Benchmark for C8H10O4 (P-1)

Volume. Measurements give 9.17 Å³/atom (173 K, diffraction). Calculations give 8.54 Å³/atom with r²SCAN+rVV10.